Calculated properties

Ge<sub>6</sub>Se<sub>5</sub>Te (space group C2/m), +1% uniaxial strain along [010] by r2SCAN meta-GGA -> mean atomic volume 23.7 Å^3/atom
AgCu<sub>2</sub>VSe<sub>4</sub> (space group P-42m) by r2SCAN meta-GGA -> mean atomic volume 24.1 Å^3/atom
AuCd-type MoPt, +1.5% biaxial strain in the (001) plane by MEAM (force field) -> mean atomic volume 15.1 Å^3/atom
Sr<sub>2</sub>TaNO<sub>3</sub> (space group Immm), at 2 GPa by r2SCAN meta-GGA -> mean atomic volume 14.6 Å^3/atom
Mn<sub>5</sub>Co (space group Amm2) by r2SCAN meta-GGA -> mean atomic volume 10.3 Å^3/atom
ordered NbCoSi<sub>0.5</sub>Ge<sub>0.5</sub> (space group P-4m2), +1.2% uniaxial strain along [001] by HSE06 hybrid DFT -> mean atomic volume 14.7 Å^3/atom
Ga<sub>7</sub>N<sub>3</sub>As<sub>4</sub> (space group R3m) by MACE-MPA-0 (machine-learned potential) -> mean atomic volume 18.2 Å^3/atom
NbWPtCu (space group Pmm2) by DFT (PBEsol) -> mean atomic volume 14.8 Å^3/atom
Ta2MoO8 (space group Cmm2), +2.4% biaxial strain in the (100) plane by SevenNet-l3i5 (machine-learned potential) -> mean atomic volume 14.8 Å^3/atom
Ta<sub>2</sub>Se<sub>5</sub> (space group Pmmn) by HSE06+D3 -> mean atomic volume 33.3 Å^3/atom
Mg<sub>4</sub>Zn<sub>3</sub>O<sub>7</sub> (space group R-3m), at 2 GPa by DFT (PBEsol) -> mean atomic volume 9.4 Å^3/atom
BaFeO<sub>2</sub>H (space group P4/mmm), spins parallel by MS-B86bl -> mean atomic volume 12.4 Å^3/atom
SnMgSe2 (space group Pmc21) by PET-OMAD-S (machine-learned potential) -> mean atomic volume 29.2 Å^3/atom
AgBi<sub>2</sub>F<sub>8</sub> (space group C2/m) by r2SCAN meta-GGA -> mean atomic volume 13.4 Å^3/atom
TaAgCu<sub>4</sub> (space group F-43m) by SevenNet-l3i5 (machine-learned potential) -> mean atomic volume 13.6 Å^3/atom
C<sub>6</sub>H<sub>6</sub>In<sub>2</sub>F<sub>2</sub>Se<sub>4</sub> (space group P-1), at 1 GPa by rVV10 -> mean atomic volume 15.6 Å^3/atom
C<sub>5</sub>FeO<sub>5</sub> (space group C2/c), +1% biaxial strain in the (001) plane by PET-OMat-S+D3(BJ) (machine-learned potential) -> mean atomic volume 16.0 Å^3/atom [measured: unstrained C5FeO5 (C2/c): volume 16.01 Å³/atom (diffraction)]
1T-VS<sub>2</sub> (space group P-3m1), -0.5% biaxial strain in the (10-10) plane by rev-vdW-DF2 -> mean atomic volume 16.5 Å^3/atom
ordered Zr<sub>1.5</sub>Ti<sub>1.5</sub>CN<sub>2</sub> (space group Pmm2) by r2SCAN meta-GGA -> mean atomic volume 11.1 Å^3/atom
body-centered cubic V, +0.75% uniaxial strain along [111] by HISS -> mean atomic volume 12.9 Å^3/atom [measured: unstrained V (Im-3m): volume 13.73 Å³/atom (diffraction)]
TiMo<sub>2</sub>S<sub>6</sub> (space group Cm), -1% biaxial strain in the (100) plane by rev-vdW-DF2 -> mean atomic volume 17.7 Å^3/atom
Np (space group Pnma) by DFT (PBEsol) -> mean atomic volume 17.6 Å^3/atom [measured: volume 19.22 Å³/atom (diffraction)]
SnSiGeO<sub>6</sub> (space group P1), +2.4% biaxial strain in the (010) plane by DFT (PBEsol) -> mean atomic volume 14.7 Å^3/atom
Sn2CuTe2F2 (space group P-4m2) by r2SCAN meta-GGA -> mean atomic volume 21.7 Å^3/atom